In experiments on HAlO2 (boehmite, orthorhombic, Cmc21), the highest zone-centre phonon is 3290 cm⁻¹ (powder, 300 K, FTIR). DFT-PBEsol gives delta-HAlO2 [Pmn21] (remark: without LO-TO splitting) a highest zone-center phonon of 1971 cm⁻¹.
DFT-PBEsol gives thortveitite (scandium pyrosilicate) a mean distance from the Sc site to its 6 nearest neighbours of 2.117 Å.
DFT-r2SCAN predicts that TaNbC [P3m1] has a bulk modulus of 253 GPa.
PBEsol+D3 gives CsZnCl3 [Pm-3m] an elastic constant C44 of 27.63 GPa, a Poisson's ratio (Hill average) of 0.272, a longitudinal speed of sound in a polycrystal of 4.257 km/s, a transverse speed of sound in a polycrystal of 2.381 km/s and an elastic Debye temperature of 273.3 K.
Experiment gives ZrC (Fm-3m) a volume of 12.98 Å³/atom (298 K, diffraction). DFT (LDA) gives rock-salt ZrC [Fm-3m] a volume of 12.4 Å³ per atom.
r2SCANh gives vacancy-ordered double perovskite Rb2ZrCl6 [Fm-3m] (on the lattice of Rb2TiCl6) a theoretical smallest direct gap of 4.722 eV.
As measured, ZnTe (F-43m) has a band gap of 2.2 eV (cubic, 298 K). DFT-PBEsol predicts that zinc-blende ZnTe has a theoretical band gap of 1.27 eV.
Measurements on SbCuS2 (Pnma) find a volume of 20.69 Å³/atom (diffraction). DFT-r2SCAN predicts that SbCuS2 [P3m1] has a volume of 20.6 Å³ per atom.